DFT results

formula  space group  case  functional  remark  calculated band gap [eV]  measured
beta-MoGe2  -  +3% strain applied along the [100] axis  HSE06  -  0.0  unstrained MoGe2 (phase not stated): band gap = 0 eV (metallic, no gap)
WSTe  Cm  -  r2SCAN+rVV10  -  0.6  -
MnCoSi  P-62m  -  WC  -  0.0  -
Zr2Mn3Ga  #166  pressure: 5 GPa  BLYP  -  0.0  -
HfCo2Al  #123  -  PBEsol  -  0.0  -
Ru2TaVO8  #44  (010) biaxial strain, ε = -1.2%  PBEsol  -  0.0  -
A15 V3Sn  Pm-3n  -3.6% uniaxial strain along [111]  HSE06  -  0.0  unstrained V3Sn (Pm-3n): band gap = 0 eV (a metal, no gap)
Pb2Sn3HgTe6  #12  -  TASK  -  0.0  -
CClSb  #107  pressure: 1.5 GPa  r2SCANh  -  2.4  -
WRh4Al3  #139  -  r2SCAN  -  0.0  -
HfTi3Co2Au2  #8  -  MS2  -  0.0  -
PbS2  #129  -  PBEsol+SOC  -  0.0  -
BaAu2AlGa  #25  -  PBEsol  -  0.0  -
V2Ni5Pd5  #47  in the Nb2Ni5Pd5 lattice  r2SCAN  doubtful  0.0  -
A15 V3Pd  Pm-3n  +1.5% uniaxial strain along [111], other dimensions held  PBEsol  -  0.0  unstrained V3Pd (A15, Pm-3n): band gap = 0 eV (a metal, no gap)
CdZnTe2  P-4m2  -  HSE06  -  1.7  -